Compound & Symmetry & System & Method & Remark & Result & experiment \\
\hline
Y₄SiSeS₂ & P2/m & N incorporated on the S sublattice (site 1 of 2), 12.5% N doping & DFT-r2SCAN & - & electronic DOS in a window of about ±0.4 eV centered on the Fermi energy 0.295 states/eV per atom & - \\
YFe4Si2 & P42/mnm & (100) surface, 3.5 Å film & HISS & doubtful & E_vac − EF 4.41 eV & - \\
ScAlN2 & P3m1 & (11-20) surface, 8.3 Å film & mBEEF & - & CBM depth below vacuum 2.13 eV & - \\
Zr₅FePt₂(100) surface & Pbam & 10.7 Å thick film & HISS & - & electronic DOS in a window of about ±0.2 eV centered on the Fermi energy 0.500 states/eV per atom & - \\
ZrCoNiSn(110) surface & F4̄3m & 8.8 Å thick film & DFT (LDA) & - & electronic DOS in a window of about ±0.2 eV centered on the Fermi energy 0.803 states/eV per atom & - \\
BaCrS₂(100) surface & P4/nmm & 9.1 Å thick film & DFT-HSE06 & doubtful & CBM depth below vacuum 2.78 eV & - \\
NdAl₂Ge₂ & P3̄m1 & - & DFT-PBEsol & - & volume 21.2 Å^3/atom & volume = 21.57 Å³/atom (diffraction) \\
BeAg₂SnSe₄(100) surface & I4̄ & 11.8 Å thick film & DFT-r2SCAN & doubtful: the k-mesh, or the interpolation on it, may be too coarse & E_vac − EF 5.52 eV & - \\
MgSn₄Se₅ & C2/m & Bi incorporated on the Sn sublattice (site 2 of 2), site fraction 1/12 & GAM & - & electronic DOS in a window of about ±0.4 eV centered on the Fermi energy 0.194 states/eV per atom & - \\
TiNbCAs(112̄0) surface & P6̄m2 & 6.5 Å thick film & DFT-r2SCAN & - & electronic DOS in a window of about ±0.2 eV centered on the Fermi energy 0.412 states/eV per atom & - \\
monoclinic ZrO2 & P21/c & Pt substituting for Zr, 1 in 8 & DFT-r2SCAN & - & calculated maximum gap around the Fermi energy 2.509 eV; calculated energy of the lowest unoccupied state relative to the highest occupied state 2.509 eV & undoped ZrO2 (P21/c): band gap = 5.5 eV \\
ordered Cu₂Te₀.₅Se₂.₅ & Pmmn & Sb incorporated on the Se sublattice (next to 4 Cu), site fraction 1/20 & DFT-r2SCAN & - & electronic DOS in a window of about ±0.4 eV centered on the Fermi energy 0.553 states/eV per atom & - \\